optB86b-vdW predicts that LiNa₅Po₂Te (Imm2, no. 44) (remark: doubtful: it includes the strain energy of another functional's geometry) has a formation enthalpy of -0.85 eV/atom. rev-vdW-DF2 predicts that intermetallic Mo₂RhCo (Pmmm, no. 47) (+3.6% uniaxial strain along [001], other dimensions held) has a density of states N(E) averaged over approximately E_F ± 0.2 eV of 0.718 states/eV per atom and a Fermi velocity averaged over the Fermi surface of 4.155 10⁵ m/s. HSE06 hybrid DFT predicts that intermetallic Cu₇Al (Fm3̄m, no. 225) (on the lattice of Rh7Al) has a calculated bandgap of 0.00 eV. MACE-MPA-0 (machine-learned potential) predicts that Cd₅SSe₄ (I4/mmm, no. 139) has a formation enthalpy of -0.49 eV/atom. HSE06 hybrid DFT gives GaAl3As3Sb (P3m1) (+2.4% biaxial strain in the (0001) plane) a (0001) out-of-plane strain of -0.967 %. r2SCAN meta-GGA predicts that intermetallic Ni₃Zn₃Al (R3̄m, no. 166) has a formation enthalpy of -0.28 eV/atom. r2SCAN meta-GGA predicts that intermetallic Ta₄NiIr₇ (C2/m, no. 12) (-1% biaxial strain in the (001) plane) has a lattice constant a of 7.791 angstrom, a b lattice parameter of 7.533 angstrom, a c lattice constant of 6.365 angstrom, a ρ_calc of 19.87 g/cm^3, an average nearest-neighbor distance ⟨d_NN⟩ of 2.680 angstrom and a minimum distance from Ni to its nearest neighbors of 2.692 angstrom. HSEsol gives intermetallic Sc₈Zr₂MgZn (I4/mmm, no. 139) a calculated bandgap of 0.00 eV. r²SCAN+rVV10 predicts that silver manganese aluminum telluride (AgMnAlTe₃) (Cm, no. 8) (remark: not the ground state) has a formation enthalpy of -0.43 eV/atom. r²SCAN+rVV10 predicts that Mo2GaC MAX phase (P63/mmc) (+2% biaxial strain in the (0001) plane) has a density of states N(E) averaged over approximately E_F ± 0.2 eV of 0.537 states/eV per atom, a strain energy of 6.670 meV/atom and an average in-plane stress (σ_xx + σ_yy)/2 (tensile > 0) of 4.021 GPa. SCAN+rVV10 gives Sc₂Te₃ (scandium(III) telluride) (P2₁/m, no. 11) a hole conductivity effective mass (directional harmonic mean) of 0.232 m0. PET-OMAD-S (machine-learned potential) predicts that AlB₃Ga₃N₇ (R3m, no. 160) (at 4 GPa) has a volume of 8.7 Å³/atom. HSE06 hybrid DFT gives intermetallic MgSc₃Pt₂ (P4/mmm, no. 123) a formation enthalpy of -0.98 eV/atom. HSE06 hybrid DFT gives Cd4SSeTe2 (I-42m) a calculated bandgap of 1.35 eV. PBEsol+DMFT predicts that Rh3PtAl4 (P4/mmm) has a maximum dynamically screened moment of a d shell in the paramagnetic state of 0.067 μB, an instantaneous d-shell moment (maximum over sites) of 1.125 μB and a quasiparticle mass renormalization of 1.079. r²SCAN+SOC predicts that intermetallic V₃Zn (P4/mmm, no. 123) (on the lattice of V3Al) has a density of states N(E) averaged over approximately E_F ± 0.2 eV of 0.895 states/eV per atom and a Fermi velocity averaged over the Fermi surface of 2.713 10⁵ m/s. GGA-PBEsol predicts that intermetallic IrPdZnGa (F4̄3m, no. 216) has a formation enthalpy of -0.46 eV/atom. DFT-LDA gives lithium hafnium iodide (Li₂HfI₆) (P3̄1m, no. 162) a lowest ω_opt(Γ) (< 0 if imaginary) of 47.67 cm⁻¹. GGA-PBEsol predicts that Al4AsSb3 (P-4m2) (+1% uniaxial strain along [100]) has a volume of 27.8 Å³/atom. SevenNet-0 (machine-learned potential) gives sodium lithium tin oxide (Na₂Li₂SnO₄) (C2/m, no. 12) (+3% uniaxial strain along [100]) a volume of 12.7 Å³/atom. r2SCAN meta-GGA predicts that yttrium gold silicide (YAu₂Si₂) (I4/mmm, no. 139) has a lattice constant a of 4.245 angstrom, a c lattice constant of 10.19 angstrom, a ρ_calc of 9.746 g/cm^3, an average nearest-neighbor distance ⟨d_NN⟩ of 2.576 angstrom, a minimum distance from Y to its nearest neighbors of 3.212 angstrom and a maximum first-shell bond length around yttrium of 3.317 angstrom. In experiments on it, a = 4.23, c = 10.18 Å (ThCr2Si2 type, X-ray powder diffraction). r2SCAN meta-GGA gives BaSr5SSe3Te2 (Cm) an average distance from Ba to its 6 nearest neighbors of 3.289 angstrom and an average distance from Sr to its 6 nearest neighbors of 3.212 angstrom. GGA-PBEsol gives barium osmium bismuth oxide (Ba₂OsBiO₆) (R3̄, no. 148) (-1.5% uniaxial strain along [1-100]) (remark: not the ground state; doubtful: the gap is so narrow that the bands may be crossed or inverted) a calculated bandgap of 0.13 eV. GGA-PBEsol predicts that B₂BaMgS₆Sr (Cm, no. 8) (+2% biaxial strain in the (100) plane, other dimensions held) has a strain energy of 6.380 meV/atom and an average in-plane stress (σ_xx + σ_yy)/2 (tensile > 0) of 2.287 GPa. HSE06 hybrid DFT gives delafossite silver gallium oxide (R3̄m, no. 166) a volume of 12.0 Å³/atom. Experiment gives AgGaO2 (Pna21) a volume of 13.59 Å³/atom (293 K, diffraction). GGA-PBEsol gives barium lanthanum tantalum selenide (Ba₂LaTaSe₆) (R3̄, no. 148) (remark: doubtful) a one-third of the trace of the high-frequency dielectric tensor of 11.29 and a zero-frequency electronic refractive index (directional average) of 3.360. MS0 predicts that intermetallic TiCu₂Al (Fm3̄m, no. 225) (+1.6% biaxial strain in the (001) plane) has a volume of 13.4 Å³/atom. As measured, unstrained TiCu2Al (Fm-3m) has a volume of 13.66 Å³/atom (diffraction). TM predicts that intermetallic AuCu₂Zn (I4/mmm, no. 139) has a formation enthalpy of -0.11 eV/atom. GGA-PBEsol gives intermetallic Lu₃ScIn₄ (I4/mmm, no. 139) a volume of 23.3 Å³/atom. EV93 gives ScNbO₄ (scandium niobate) (C2/m, no. 12) (on the lattice of AlNbO4) a calculated min. direct gap of 4.106 eV. Experimentally, ScNbO4 (P2/c) has an optical gap of 4.8 eV (from a fit with excitons, not a Tauc plot, at room temperature, by diffuse reflectance, on a powder). rSCAN gives intermetallic MoVW₂ (F4̄3m, no. 216) a formation enthalpy of -0.10 eV/atom. r2SCAN meta-GGA gives scheelite-type calcium tungstate (-0.75% biaxial strain in the (001) plane) a volume of 12.9 Å³/atom. Experimentally, unstrained CaWO4 (I41/a) has a volume of 13.03 Å³/atom (diffraction).